| compound | symmetry | system | method | remark | result | observed |
|---|---|---|---|---|---|---|
| ordered Sn0.2Ge0.1Si0.7 | Imm2 | shear strain of +4.5% between the [001] and [100] directions | r2SCAN meta-GGA | - | nearest-neighbor distance averaged over all atoms 2.411 Å; shortest Si nearest-neighbour distance 2.364 Å; distance from Si to its farthest first-shell neighbor 2.580 Å | - |
| scandium sesquitelluride | C2/c | (001) biaxial strain, ε = +2% | DFT (PBEsol) | without LO-TO splitting | ω_max(Γ) 225 cm^-1 | - |
| C2 Ge1 Sn2 | Imm2 | - | r2SCAN meta-GGA | - | mass per unit volume 5.750 g cm⁻³; nearest-neighbor distance averaged over all atoms 2.043 Å; cell parameter a 2.977 Å; b lattice parameter 3.353 Å; unit cell dimension c 38.66 Å; mean distance between the carbon site and the 4 closest atoms 1.988 Å | - |
| Pd | Fm-3m | - | DFT-LDA | - | volume per atom 14.2 Å3/atom | volume = 14.75 Å³/atom (diffraction) |
| Ge3 La2 Ni4 P1 | P4mm | - | DFT (PBE) | - | largest local magnetic moment (spin contribution) 0.000 μ_B | - |
| MnP-type PdSi | Pnma | +1.6% biaxial strain in the (010) plane | DFT (PBEsol) | - | volume per atom 14.7 Å3/atom | unstrained PdSi (Pnma): volume = 14.51 Å³/atom (diffraction) |
| 2H-germanium | - | - | GFN1-xTB (tight binding) | - | Hill shear modulus 30.05 GPa; modulus of elasticity (Hill average) 78.82 GPa; relative energy vs. the P43212 polymorph -150.7 meV per atom; Poisson's ratio (Voigt–Reuss–Hill average) 0.312; Vickers hardness (empirical model) 4.537 GPa; longitudinal wave velocity of the polycrystalline aggregate 4.709 km/s | Ge (Fd-3m): shear modulus = 54.5 GPa (isotropic aggregate from single-crystal elastic constants), Young's modulus = 130 GPa, Poisson's ratio = 0.207 (isotropic average of measured elastic constants), longitudinal speed of sound = 5.18 km/s (293 K); Ge (diamond, Fd-3m): Knoop hardness = 780 kgf/mm² (300 K) |
| Ba1 Tl2 | P6/mmm | - | r2SCAN meta-GGA | - | formation energy from the elements -0.43 eV per atom | - |
| MoSSe | P-3m1 | - | MACE-MPA-0+D3(BJ) (machine-learned potential) | without LO-TO splitting | ω_max(Γ) 425 cm^-1 | MoSSe (Janus 2H-type monolayer, P3m1): highest zone-centre phonon = 444 cm⁻¹ (monolayer, 10 K, Raman) |
| Ge1 Pd6 Si2 | P-62m | uniaxial strain ε = +1% along [11-20] | r2SCAN meta-GGA | - | volume per atom 14.5 Å3/atom | - |
| Ag3 Ni3 Sn2 | Pm | (001) biaxial strain, ε = +2.4% | DFT (PBEsol) | - | calculated E_g 0.00 eV | - |
| Al1 Ga1 Lu2 O1 S5 | Cm | - | HSE06@PBE | - | calculated smallest direct gap 2.011 eV | - |
| ordered InSe0.75S0.25 | P3m1 | (0001) biaxial strain, ε = +2% | PBE+D3(BJ) | doubtful: the gap is so narrow that the bands may be crossed or inverted | calculated E_g 0.08 eV | - |
| Na2Pt | P63/mmc | +1.5% biaxial strain in the (10-10) plane, other dimensions held | DFT (PBE) | without LO-TO splitting | ω_max(Γ) 216 cm^-1 | - |
| As1 Bi1 Ga1 In1 | Pmm2 | (100) biaxial strain, ε = -2.4% | DFT (PBE) | - | E_strain 8.971 meV per atom; mean biaxial stress (tension positive) -1.964 GPa | - |
| ordered Hf0.25Zr0.25Ti0.5Si2 | Cm | at p = 8 GPa | DFT (PBE) | - | volume per atom 14.6 Å3/atom | - |
| ordered Mg0.5Hg0.5S | P-4m2 | - | DFT (PBEsol) | doubtful | ε(0) 12.1 | - |
| calcium tellurate | Cmcm | - | r2SCAN meta-GGA | - | hole effective mass (harmonic mean over directions) 3.079 m_0 | - |
| Mg10 Pb1 Zn1 | P-62m | (0001) biaxial strain, ε = -0.75% | SevenNet-0 (machine-learned potential) | - | E_strain 0.314 meV per atom; mean biaxial stress (tension positive) -0.299 GPa | - |
| CuMgS2 | C2/m | - | DFT (PBEsol) | - | volume per atom 16.9 Å3/atom | - |
| copper zinc tin selenide | Amm2 | - | PBE+D3 | doubtful: it includes the strain energy of another functional's geometry | total energy with respect to the I-42m-ordered phase 31.62 meV per atom | - |
| Bi1 Sb1 Se3 | Pnma | uniaxial strain ε = -1% along [010] | PET-OMat-S+D3(BJ) (machine-learned potential) | - | volume per atom 26.7 Å3/atom | - |
| rhombohedral bismuth iron oxide | R3c | at p = 6 GPa | DFT (PBE) | - | calculated E_g 0.94 eV | - |
| ordered Mg0.25Zn0.75O | Pmm2 | uniaxial strain ε = -1.6% along [100] | DFT (PBE) | - | cell parameter a 3.221 Å; b lattice parameter 6.514 Å; unit cell dimension c 4.661 Å; mass per unit volume 4.830 g cm⁻³; nearest-neighbor distance averaged over all atoms 1.990 Å; shortest Zn nearest-neighbour distance 1.994 Å | - |